DFT results

r2SCAN predicts that a Mn dopant on a Co site (site 3 of 6) in monoclinic Co6NiCu5 (Pm) (1/12 substitution) has a lattice constant a of 4.379 Å, a lattice constant b of 4.107 Å, a lattice constant c of 7.512 Å, a mean distance from the doped site to its 12 nearest neighbours of 2.545 Å and a change in volume per atom of 1.274 %. r2SCAN gives a Mg dopant on a Sn site (next to 10 Nb and 2 Ta) in orthorhombic Ta2Nb10Sn3As (Pmmm) (1/6 substitution) a lattice constant a of 5.232 Å, a lattice constant b of 5.282 Å, a lattice constant c of 10.51 Å, a mean distance from the doped site to its 12 nearest neighbours of 2.942 Å and a change in volume per atom of -0.219 %. r2SCAN gives a Sb dopant on a Te site (site 2 of 3) in tetragonal HgZn5Te6 (P-4m2) (1/12 substitution) a lattice constant a of 4.344 Å, a lattice constant c of 18.78 Å, a mean distance from the doped site to its 4 nearest neighbours of 2.600 Å and a change in volume per atom of -0.340 %. r2SCAN gives InB4P5 (Cm) a lattice constant a of 5.871 Å, a lattice constant b of 17.18 Å and a lattice constant c of 3.341 Å. HSE06 gives tetragonal MgSe (P4_2/mnm) a lattice constant a of 7.185 Å and a lattice constant c of 4.268 Å. r2SCAN gives Si substituting for Ge (site 2 of 2) in CdZnGe2As4 (I-4) (1 in 8) a lattice constant a of 5.818 Å, a lattice constant c of 11.23 Å, a mean distance from the doped site to its 4 nearest neighbours of 2.383 Å and a change in volume per atom of -0.621 %. PBEsol gives Na3Ba3SbBi2 (P-62m) a lattice constant a of 8.525 Å, a lattice constant c of 5.074 Å, a density of 5.307 g/cm³, a mean distance to the nearest neighbour of 3.359 Å and a mean distance from Na to its 12 nearest neighbours of 3.659 Å. r2SCAN gives Ru a lattice constant a of 2.705 Å, a lattice constant c of 4.257 Å, a density of 12.44 g/cm³, a mean distance to the nearest neighbour of 2.640 Å and a shortest distance between two atoms of 2.640 Å. As measured, it has a = 2.704, c = 4.282 Å (hcp, 298 K) and a density of 12.41 g/cm³ (hcp, 298 K). PBEsol gives a Ni dopant on a Rh site in C15 PuRh2 (1/16 substitution) a lattice constant a of 7.388 Å, a mean distance from the doped site to its 6 nearest neighbours of 2.544 Å and a change in volume per atom of -0.962 %. HSE06 predicts that a Sb dopant on a Sc site in zircon ScVO4 (1/6 substitution) has a lattice constant a of 6.836 Å, a lattice constant c of 6.137 Å, a mean distance from the doped site to its 8 nearest neighbours of 2.327 Å and a change in volume per atom of 2.481 %. PBEsol predicts that tetragonal CoNi2 (I4/mmm) has a lattice constant a of 2.439 Å and a lattice constant c of 10.45 Å. r2SCAN predicts that a P dopant on a Sn site (next to 3 Ge and 1 Si) in monoclinic Sn2Ge7Si7 (Pm) (1/4 substitution) has a lattice constant a of 6.932 Å, a lattice constant b of 3.961 Å, a lattice constant c of 13.07 Å, a mean distance from the doped site to its 4 nearest neighbours of 2.422 Å and a change in volume per atom of -1.994 %. r2SCAN gives tetragonal CaLa2SnO (P4/mmm) a lattice constant a of 5.078 Å and a lattice constant c of 4.838 Å. PBEsol gives orthorhombic CrAu5 (Cmmm) a lattice constant a of 4.096 Å, a lattice constant b of 12.16 Å and a lattice constant c of 4.001 Å. r2SCAN gives trigonal TaMoCN (P-3m1) a lattice constant a of 2.936 Å and a lattice constant c of 11.53 Å. r2SCAN gives a Hg dopant on a Cd site in orthorhombic Cd2Zn2SSe3 (Amm2) (1/8 substitution) a lattice constant a of 4.086 Å, a lattice constant b of 8.230 Å, a lattice constant c of 11.81 Å, a mean distance from the doped site to its 4 nearest neighbours of 2.634 Å and a change in volume per atom of 0.143 %. r2SCAN predicts that a Na dopant on a La site in T′-La2CuO4 (I4/mmm) (1/10 substitution) has a lattice constant a of 3.961 Å, a lattice constant c of 12.75 Å, a mean distance from the doped site to its 4 nearest neighbours of 2.363 Å and a change in volume per atom of -0.535 %. r2SCAN gives tetragonal YCo2Ga2 (I4/mmm) a lattice constant a of 4.040 Å and a lattice constant c of 9.727 Å. r2SCAN gives a vanadium dopant on a Cu site in stannite Cu2ZnSnSe4 (1/8 substitution) a lattice constant a of 5.750 Å, a lattice constant c of 11.42 Å, a mean distance from the doped site to its 4 nearest neighbours of 2.478 Å and a change in volume per atom of 2.096 %. r2SCAN gives RuAgF6 (R-3) a lattice constant a of 5.149 Å and a lattice constant c of 15.04 Å. r2SCAN+rVV10 predicts that Ag substituting for Sn in Pb5SnS5Te (P3m1) (1 in 4) has a lattice constant a of 4.120 Å, a lattice constant c of 22.43 Å, a mean distance from the doped site to its 6 nearest neighbours of 2.974 Å and a change in volume per atom of -2.425 %. r2SCAN gives a Cu dopant on a Pd site in delta-Pd2Al3 (P-3m1) (1/18 substitution) a lattice constant a of 4.216 Å, a lattice constant c of 5.146 Å, a mean distance from the doped site to its 11 nearest neighbours of 2.665 Å and a change in volume per atom of -0.371 %. r2SCAN predicts that orthorhombic La2Rh4AgAs3 (C222) has a lattice constant a of 5.952 Å, a lattice constant b of 5.954 Å and a lattice constant c of 10.61 Å. PBEsol predicts that MgCe2Cu2 (P4/mbm) has a lattice constant a of 7.687 Å, a lattice constant c of 3.619 Å, a density of 6.704 g/cm³, a mean distance to the nearest neighbour of 2.808 Å and a shortest distance between two atoms of 2.619 Å. Measurements on it find a = 7.874, c = 3.872 Å (X-ray diffraction).